{"formula": "Al1 Cu1 Hg2 Se4", "sg": "I-4, No. 82", "xc": "HSE06", "atomic volume [A^3/atom]": 25}
{"formula": "Mn3 V2", "sg": "I4/mmm, No. 139", "xc": "PET-OMat-S (machine-learned potential)", "atomic volume [A^3/atom]": 12}
{"formula": "Ir1 Mn1 Sn1 Ti1", "sg": "F-43m, No. 216", "xc": "HSE06", "atomic volume [A^3/atom]": 15}
{"formula": "Al1 Cu1 Pt2", "sg": "P4/mmm, No. 123", "xc": "r²SCAN", "atomic volume [A^3/atom]": 14}
{"formula": "Ge1 Li2 Te3", "sg": "Imm2, No. 44", "xc": "BLYP", "atomic volume [A^3/atom]": 33}
{"formula": "Ca1 Cu4 In1", "sg": "F-43m, No. 216", "case": "[001] axis strained uniaxially by -1.5%", "xc": "PET-OMat-S (machine-learned potential)", "atomic volume [A^3/atom]": 16}
{"formula": "HfCuAl2", "sg": "C2/m", "xc": "r2SCAN+SOC", "atomic volume [A^3/atom]": 16}
{"formula": "Cd1 S3 Te2 Zn4", "sg": "R3m, No. 160", "case": "P = 2 GPa", "xc": "PBEsol", "atomic volume [A^3/atom]": 23}
{"formula": "Ba4 Sr1 Te5", "sg": "R-3m, No. 166", "xc": "SevenNet-0 (machine-learned potential)", "atomic volume [A^3/atom]": 43}
{"formula": "Au1 Pd2", "sg": "Immm, No. 71", "xc": "PET-OMAD-S (machine-learned potential)", "atomic volume [A^3/atom]": 15}
{"formula": "Fe1 Si2", "sg": "Fm-3m, No. 225", "case": "+1.2% (001) biaxial strain", "measured": "unstrained Fe1 Si2 (P4/mmm): volume = 12.88 Å³/atom (diffraction)", "xc": "MS-PBEl", "atomic volume [A^3/atom]": 13}
{"formula": "half-Heusler TiPtGe", "case": "+0.8% (001) biaxial strain", "xc": "r²SCAN", "atomic volume [A^3/atom]": 18}
{"formula": "Ca3ZnO4", "sg": "Cmmm", "xc": "rigid-ion Morse (force field)", "atomic volume [A^3/atom]": 13}
{"formula": "Ba1 Fe2 Sb2", "sg": "I4/mmm, No. 139", "xc": "PET-OMat-S (machine-learned potential)", "remark": "not the ground state", "atomic volume [A^3/atom]": 24}
{"formula": "FeSi-type RuSi", "sg": "P213, No. 198", "case": "[001] axis strained uniaxially by -3%", "xc": "PBEsol", "atomic volume [A^3/atom]": 13}
{"formula": "Sc4CSe3", "sg": "Cmmm", "xc": "WC", "atomic volume [A^3/atom]": 18}
{"formula": "Cs2PoBrCl5", "sg": "I4mm", "case": "+3% biaxial strain in the (100) plane", "xc": "PBEsol", "atomic volume [A^3/atom]": 35}
{"formula": "Cu1 Ir2 Nb1", "sg": "I4/mmm, No. 139", "xc": "r²SCAN", "atomic volume [A^3/atom]": 14}
{"formula": "As1 In2 P1", "sg": "I-42d, No. 122", "xc": "PET-OMAD-S (machine-learned potential)", "atomic volume [A^3/atom]": 27}
{"formula": "Nb2 S8 Sn1 Ti1", "sg": "P-1, No. 2", "xc": "rev-vdW-DF2", "atomic volume [A^3/atom]": 21}
{"formula": "Ge1 Rb2 Se4 Zn1", "sg": "I-42m, No. 121", "xc": "HSE06", "atomic volume [A^3/atom]": 29}
{"formula": "Mg1 Se5 Zn4", "sg": "I-4, No. 82", "xc": "PBEsol", "atomic volume [A^3/atom]": 23}
{"formula": "Al2 Fe3 In1", "sg": "P4/mmm, No. 123", "xc": "PET-OMat-S (machine-learned potential)", "atomic volume [A^3/atom]": 14}
{"formula": "Cd3 Mg1 S2 Se2", "sg": "R3m, No. 160", "case": "P = 6 GPa", "xc": "PET-OMat-S (machine-learned potential)", "atomic volume [A^3/atom]": 25}
{"formula": "In2SnBr2I2", "sg": "C2/m", "xc": "PBEsol", "atomic volume [A^3/atom]": 36}
{"formula": "B2 Cr1", "sg": "P63/mmc, No. 194", "measured": "B2 Cr1 (P6/mmm): volume = 7.82 Å³/atom (diffraction)", "xc": "PBEsol", "atomic volume [A^3/atom]": 8}
{"formula": "Sn", "sg": "Fm-3m, No. 225", "measured": "Sn (I41/amd): volume = 27.05 Å³/atom (diffraction)", "xc": "LAK", "atomic volume [A^3/atom]": 30}
{"formula": "O1 S5 Sb1 Sc1 Zn2", "sg": "P1, No. 1", "xc": "PBEsol", "atomic volume [A^3/atom]": 18}
{"formula": "Ni1 Si1 W2", "sg": "P4/mmm, No. 123", "xc": "HISS", "atomic volume [A^3/atom]": 14}
{"formula": "melonite (NiTe2)", "measured": "volume = 22.94 Å³/atom (diffraction)", "xc": "LDA", "atomic volume [A^3/atom]": 21}
{"formula": "O12 Sb1 Y6", "sg": "R-3, No. 148", "xc": "SevenNet-l3i5 (machine-learned potential)", "atomic volume [A^3/atom]": 14}
{"formula": "RbBa2TaO5", "sg": "Immm", "xc": "r2SCAN+D3(BJ)", "atomic volume [A^3/atom]": 18}